Calculated properties

| Formula | Space group | Case | lab value | Method | Calculated band gap E_g [eV] |
|---|---|---|---|---|---|
| MgZn4S5 | I-4m2 | - | - | HSE | 3.5 |
| CuNi4W | F-43m | - | - | optB86b-vdW | 0.0 |
| antiperovskite NSbSr3 | - | - | band gap = 1.15 eV (powder, diffuse reflectance) | GGA-PBEsol | 0.1 |
| As2SSe2 | C2/m | - | As2SSe2 (amorphous): optical gap = 1.62 eV (298 K, glass; edge at 15% transmission, 0.178 cm thick (absorption about 8 cm-1), optical transmission) | rVV10 | 0.3 |
| BeSe2Zn | I-42d | - | - | RS-DDH | 3.8 |
| Cd4Mg2S3Se3 | Cm | on the lattice of Mg2Pb4S3Se3 | - | HISS | 1.8 |
| BrClH2K4 | P2/m | at 2 GPa | - | HSE | 5.0 |
| Al4CO4 | Cmc21 | - | - | evGW0@r²SCAN | 6.2 |
| CsI2Li | P4/nmm | +3% uniaxial strain along [001] | - | GAM | 3.0 |
| F6LiPtRb | P312 | - | - | HSE | 5.0 |
| TeO2 | P42/mbc | - | TeO2 (P43212): band gap = 3.69 eV (powder, 295 K, diffuse reflectance) | HISS | 5.4 |
| Au3Cu5 | Cmmm | - | - | r²SCAN+SOC | 0.0 |